DFT results

## Ba2NiRh (space group R3m)
r2SCAN+rVV10 results
remark: the magnetic order is undecided
highest magnetic moment on any atom: 0.08 μB
J_s: 0.06 T
abs((N_↑ − N_↓)/(N_↑ + N_↓)) at E_F: 44 %

## Cu₃MnSi₈P₁₂ (space group #1)
DFT-r2SCAN results
remark: the magnetic order is undecided
highest magnetic moment on any atom: 3.69 μB
J_s: 0.11 T
abs((N_↑ − N_↓)/(N_↑ + N_↓)) at E_F: 67 %
energetic preference for ferromagnetism over the lowest-lying alternative ordering: 2 meV per magnetic atom

## IrTi (space group #221)
r2SCAN+rVV10 results
highest magnetic moment on any atom: 0.46 μB
J_s: 0.27 T
abs((N_↑ − N_↓)/(N_↑ + N_↓)) at E_F: 57 %
energetic preference for ferromagnetism over the lowest-lying alternative ordering: 18.7 meV per magnetic atom

## Ga₂Co₅Sm₂ (space group #166)
DFT-r2SCAN results
remark: 4f moments left out
highest magnetic moment on any atom: 1.85 μB
J_s: 0.21 T
abs((N_↑ − N_↓)/(N_↑ + N_↓)) at E_F: 32 %
energetic preference for ferromagnetism over the lowest-lying alternative ordering: -28 meV per magnetic atom

## Ni₃Na₂O₅ (space group #2)
r2SCAN+U+rVV10 results
highest magnetic moment on any atom: 1.59 μB
J_s: 0.00 T
energetic preference for ferromagnetism over the lowest-lying alternative ordering: -35 meV per magnetic atom

## VBi₇Ag₈F₃₂ (space group #139)
r2SCAN0 results
remark: the magnetic order is undecided
highest magnetic moment on any atom: 1.68 μB
J_s: 0.03 T

## FeSb₃C₈N₈H₂₀F₂₄ (space group #1)
r2SCAN+rVV10 results
remark: the magnetic order is undecided
highest magnetic moment on any atom: 2.30 μB
J_s: 0.05 T
energetic preference for ferromagnetism over the lowest-lying alternative ordering: 0.0 meV per magnetic atom

## Ce₅Si₃ (space group #193)
r2SCAN+rVV10 results
highest magnetic moment on any atom: 1.23 μB
J_s: 0.42 T
abs((N_↑ − N_↓)/(N_↑ + N_↓)) at E_F: 66 %
energetic preference for ferromagnetism over the lowest-lying alternative ordering: 31 meV per magnetic atom

## rutile vanadium dioxide
DFT-r2SCAN results
highest magnetic moment on any atom: 0.89 μB
J_s: 0.40 T
abs((N_↑ − N_↓)/(N_↑ + N_↓)) at E_F: 100 %
energetic preference for ferromagnetism over the lowest-lying alternative ordering: 20 meV per magnetic atom

## Mn₃NiMgO₈ (space group #166)
r2SCAN+U results
highest magnetic moment on any atom: 2.69 μB
J_s: 0.58 T
energetic preference for ferromagnetism over the lowest-lying alternative ordering: -16 meV per magnetic atom

## AlZn₃Zr₂ (space group #166)
DFT-r2SCAN results
highest magnetic moment on any atom: 0.54 μB
J_s: 0.00 T
abs((N_↑ − N_↓)/(N_↑ + N_↓)) at E_F: 0.00 %
energetic preference for ferromagnetism over the lowest-lying alternative ordering: -5 meV per magnetic atom

## NbNiLiO₄ (space group #91)
r2SCAN+U results
highest magnetic moment on any atom: 1.68 μB
J_s: 0.00 T
energetic preference for ferromagnetism over the lowest-lying alternative ordering: -2 meV per magnetic atom

## YRuO3 (space group Pnma)
DFT-r2SCAN results
highest magnetic moment on any atom: 0.58 μB
J_s: 0.00 T
energetic preference for ferromagnetism over the lowest-lying alternative ordering: -9 meV per magnetic atom
expt.: ordered moment = 0.33 μB (for Ru, 1.7 K, neutron powder diffraction)

## InY₂ (space group #194)
DFT-PBEsol results
remark: the magnetic order is undecided
highest magnetic moment on any atom: 0.12 μB
J_s: 0.05 T
abs((N_↑ − N_↓)/(N_↑ + N_↓)) at E_F: 28 %
energetic preference for ferromagnetism over the lowest-lying alternative ordering: 1 meV per magnetic atom

## TiW (space group Cmmm)
DFT-r2SCAN results
remark: the magnetic order is undecided
highest magnetic moment on any atom: 0.10 μB
abs((N_↑ − N_↓)/(N_↑ + N_↓)) at E_F: 3 %

## Sc12Ni6Ge (space group Im-3)
DFT-r2SCAN results
highest magnetic moment on any atom: 0.02 μB
J_s: 0.03 T
abs((N_↑ − N_↓)/(N_↑ + N_↓)) at E_F: 24 %

## Mn₆UGe₆ (space group #71)
DFT-r2SCAN results
remark: the magnetic order is undecided
highest magnetic moment on any atom: 2.60 μB
J_s: 0.71 T
abs((N_↑ − N_↓)/(N_↑ + N_↓)) at E_F: 15 %
energetic preference for ferromagnetism over the lowest-lying alternative ordering: -25 meV per magnetic atom

## MnAgBr₄ (space group #14)
r2SCAN+rVV10 results
highest magnetic moment on any atom: 3.81 μB
J_s: 0.00 T
energetic preference for ferromagnetism over the lowest-lying alternative ordering: -8 meV per magnetic atom

## Ni₄Fe₃ (space group #139)
DFT-r2SCAN results
highest magnetic moment on any atom: 2.96 μB
J_s: 1.67 T
abs((N_↑ − N_↓)/(N_↑ + N_↓)) at E_F: 62 %
energetic preference for ferromagnetism over the lowest-lying alternative ordering: 43 meV per magnetic atom

## FeCo4Ni7 (space group P-1)
DFT-r2SCAN results
highest magnetic moment on any atom: 3.06 μB
J_s: 1.39 T
abs((N_↑ − N_↓)/(N_↑ + N_↓)) at E_F: 66 %
energetic preference for ferromagnetism over the lowest-lying alternative ordering: 78 meV per magnetic atom

## ZrMnO₃ (space group #161)
r2SCAN+U results
highest magnetic moment on any atom: 4.17 μB
J_s: 0.00 T
energetic preference for ferromagnetism over the lowest-lying alternative ordering: -28 meV per magnetic atom

## orthorhombic dimanganese boride
DFT-r2SCAN results
highest magnetic moment on any atom: 2.55 μB
J_s: 0.00 T
abs((N_↑ − N_↓)/(N_↑ + N_↓)) at E_F: 0.00 %
energetic preference for ferromagnetism over the lowest-lying alternative ordering: -316 meV per magnetic atom

## InSc (space group #123)
DFT-r2SCAN results
highest magnetic moment on any atom: 0.40 μB
J_s: 0.00 T
abs((N_↑ − N_↓)/(N_↑ + N_↓)) at E_F: 0.00 %
energetic preference for ferromagnetism over the lowest-lying alternative ordering: -4 meV per magnetic atom

## Mn₃Co₂O₈ (space group #31)
r2SCAN+U results
highest magnetic moment on any atom: 2.58 μB
J_s: 0.27 T
energetic preference for ferromagnetism over the lowest-lying alternative ordering: -43 meV per magnetic atom

## Y2W2O7 (space group Cm)
r2SCAN+rVV10 results
remark: the magnetic order is undecided
highest magnetic moment on any atom: 0.65 μB
J_s: 0.00 T

## RuLiCs₂I₆ (space group #164)
r2SCAN+rVV10 results
remark: the magnetic order is undecided
highest magnetic moment on any atom: 0.82 μB
J_s: 0.00 T

## NiTi7(CO3)16 (space group P-1)
DFT-r2SCAN results
highest magnetic moment on any atom: 1.62 μB
J_s: 0.00 T

## L21 GaNbCo₂
r2SCAN+rVV10 results
highest magnetic moment on any atom: 1.17 μB
J_s: 0.45 T
abs((N_↑ − N_↓)/(N_↑ + N_↓)) at E_F: 100 %
energetic preference for ferromagnetism over the lowest-lying alternative ordering: 125 meV per magnetic atom
expt.: saturation moment per atom = 0.4475 μB (10 K, magnetization)

## Zr₈Cr₈Ag₇LiS₃₂ (space group #42)
DFT-r2SCAN results
highest magnetic moment on any atom: 2.78 μB
J_s: 0.00 T
energetic preference for ferromagnetism over the lowest-lying alternative ordering: -8 meV per magnetic atom

## HfTiAl (space group P-3m1)
DFT-r2SCAN results
highest magnetic moment on any atom: 1.29 μB
J_s: 0.17 T
abs((N_↑ − N_↓)/(N_↑ + N_↓)) at E_F: 4 %
energetic preference for ferromagnetism over the lowest-lying alternative ordering: 33 meV per magnetic atom

## Ti₂RbOSe₂ (space group #123)
DFT-r2SCAN results
highest magnetic moment on any atom: 0.67 μB
J_s: 0.00 T
abs((N_↑ − N_↓)/(N_↑ + N_↓)) at E_F: 0.00 %
energetic preference for ferromagnetism over the lowest-lying alternative ordering: -31 meV per magnetic atom

## murdochite-type MnNi₆O₈ (space group #225)
DFT-r2SCAN results
remark: the magnetic order is undecided
highest magnetic moment on any atom: 2.55 μB
J_s: 0.25 T
energetic preference for ferromagnetism over the lowest-lying alternative ordering: -144 meV per magnetic atom